Ta3C2 (R3m) / PBE / incompressibility: 270 GPa
ordered Ga₀.₇₅Al₀.₂₅P (P4̄m2), on the lattice of Ga3AlAs4 / r²SCAN / incompressibility: 52 GPa
cubic BP / AM05 / incompressibility: 165 GPa; vs measured: bulk modulus 173 GPa (zinc blende, elastic measurements)
omeiite (OsAs2) (Pnnm) / PET-MAD-S 1.6 (machine-learned potential) / incompressibility: 162 GPa
ordered InSe₀.₇₅S₀.₂₅ (P3m1) / PET-OMAD-S+D3(BJ) (machine-learned potential) / incompressibility: 36 GPa
WN (P63mc) / PBE / incompressibility: 301 GPa; vs measured: WN (P-6m2): bulk modulus 383 GPa
B20 CoGe / PBEsol / incompressibility: 185 GPa
BaCaSn2O6 (P4/mmm) / PBEsol / incompressibility: 157 GPa
vacancy-ordered double perovskite Rb2SnBr6 (Fm-3m), on the lattice of K2SnBr6 / PET-OMat-S+D3(BJ) (machine-learned potential) / incompressibility: 17 GPa; vs measured: unstrained Rb2SnBr6 (Fm-3m): bulk modulus 13.3 GPa (Brillouin scattering / ultrasonics)
ordered Cd₀.₅Hg₀.₅Se₀.₅Te₀.₅ (P3m1) / PET-OMAD-S (machine-learned potential) / incompressibility: 45 GPa
Ga₂CS (R3m) / MACE-MPA-0 (machine-learned potential) / incompressibility: 75 GPa
Al4P3As (Amm2) / SevenNet-l3i5 (machine-learned potential) / incompressibility: 82 GPa
paraelectric LiTaO₃ / SevenNet-0 (machine-learned potential) / incompressibility: 138 GPa; vs measured: LiTaO3 (R3c): bulk modulus 124.6 GPa (single crystal, 298 K, constant E, Reuss value from measured single-crystal elastic constants)
hcp Ru / PBEsol / incompressibility: 350 GPa; vs measured: bulk modulus 320.8 GPa (298 K, isothermal)
Ca₂In₂O₅ (Pmm2) / PBEsol / incompressibility: 93 GPa
HfTiNbRuN₄ (P2/m) / PET-OMat-S (machine-learned potential) / incompressibility: 267 GPa
ordered Ge₀.₁₂₅Si₀.₈₇₅ (I4̄2m), on the lattice of SnSi7 / GFN1-xTB (tight binding) / incompressibility: 65 GPa
TiMoS₄ (P6̄m2) / GFN1-xTB (tight binding) (remark: doubtful: it relaxed to a cell whose proportions differ from the given one's by over 8%) / incompressibility: 54 GPa
MgCl₂ (P4̄m2) / PET-OMat-S+D3(BJ) (machine-learned potential) / incompressibility: 17 GPa
GaAlAsSb (P3m1) / r²SCAN / incompressibility: 64 GPa
Zn3As2O8 (C2/c) / MACE-MPA-0 (machine-learned potential) / incompressibility: 35 GPa
LaTi₂TaO₈ (I4̄m2) / PBE / incompressibility: 169 GPa
ordered Mg₁.₅Zn₁.₅WN₄ (Pm) / SevenNet-l3i5 (machine-learned potential) / incompressibility: 121 GPa
SrRuPt (Imma) / SevenNet-0 (machine-learned potential) / incompressibility: 133 GPa